Calculated properties

GFN1-xTB (tight binding) run on C6 Pb1 Si3 (space group Cm), pressure: 10 GPa finished: mean atomic volume = 10.5 Å3/atom
MS-PBEl run on Ga1 Ir2 V1 (space group Fm3̄m) finished: mean atomic volume = 14.0 Å3/atom
r2SCAN+rVV10 run on In1 O3 Y1 (space group P6₃/mmc) finished: mean atomic volume = 14.0 Å3/atom; vs observed: In1 O3 Y1 (P63cm): volume 13.86 Å³/atom (diffraction)
rVV10 run on Al2 Ga1 Zr1 (space group I4/mmm), pressure: 5 GPa finished: mean atomic volume = 17.1 Å3/atom
DFT-LDA run on N2 Y1 Zr1 (space group P4/mmm) finished: mean atomic volume = 12.5 Å3/atom
optB88-vdW run on Ge1 Si3 (space group P2/m), (010) in-plane biaxial strain of -0.5% finished: mean atomic volume = 21.0 Å3/atom
r2SCAN meta-GGA run on Ag3 F1 H2 (space group I4/mmm) finished: mean atomic volume = 13.1 Å3/atom
DFT-LDA run on P2 Se1 (space group P2₁/m) finished: mean atomic volume = 19.7 Å3/atom
DFT-LDA run on At2 Cl2 Cs2 Pb1 (space group I4/mmm), pressure: 3 GPa finished: mean atomic volume = 36.6 Å3/atom
DFT (PBEsol) run on As3 Ir4 Sb1 Se4 (space group R3) finished: mean atomic volume = 18.0 Å3/atom
HSE06 hybrid DFT run on Cs1 Ir1 Se2 (space group P3̄m1) finished: mean atomic volume = 25.6 Å3/atom
DFT (PBEsol) run on F6 He2 Sr1 Ti1 (space group Fm3̄m) finished: mean atomic volume = 15.7 Å3/atom
DFT-LDA run on P2 Sc3 Se1 (space group Immm) finished: mean atomic volume = 18.1 Å3/atom
DFT (PBEsol) run on MgZn5Se6 (space group P3m1) finished: mean atomic volume = 23.0 Å3/atom
AM05 run on Rh5Ni (space group P4/mmm) finished: mean atomic volume = 12.9 Å3/atom
PET-MAD-S 1.6 (machine-learned potential) run on Ba1 F1 La1 S2 (space group P4/nmm) finished: mean atomic volume = 26.0 Å3/atom
MACE-MPA-0 (machine-learned potential) run on Cd1 Na1 O4 P1 (space group I4̄), (100) in-plane biaxial strain of +1.5% finished: mean atomic volume = 16.3 Å3/atom; vs observed: unstrained Cd1 Na1 O4 P1 (Pna21): volume 12.71 Å³/atom (diffraction)
WC run on K4Na2AsSb (space group P-6m2) finished: mean atomic volume = 34.4 Å3/atom
rev-vdW-DF2 run on Mg1 Te1 (space group R3̄m), [112̄0] axis strained uniaxially by -3% finished: mean atomic volume = 32.6 Å3/atom; vs observed: unstrained Mg1 Te1 (P63mc): volume 33.00 Å³/atom (diffraction)
DFT (PBEsol) run on Cl1 I3 Mg1 Rb2 (space group Immm) finished: mean atomic volume = 37.6 Å3/atom
DFT (PBEsol) run on Pd1 Rh2 Zn3 (space group P4/mmm), pressure: 12 GPa finished: mean atomic volume = 12.6 Å3/atom
HSE06 hybrid DFT run on Ag2 Cd1 Ir4 Mg5 (space group I4/mmm) finished: mean atomic volume = 16.0 Å3/atom
DFT (PBEsol) run on Li1 O1 (space group P4₂/mnm) finished: mean atomic volume = 9.7 Å3/atom; vs observed: Li1 O1 (P63/mmc): volume 8.37 Å³/atom (diffraction)
r2SCAN meta-GGA run on eta-AuSn₄ (space group Ccce), (001) in-plane biaxial strain of +0.8% finished: mean atomic volume = 25.7 Å3/atom; vs observed: unstrained AuSn4 (Aea2): volume 24.84 Å³/atom (diffraction)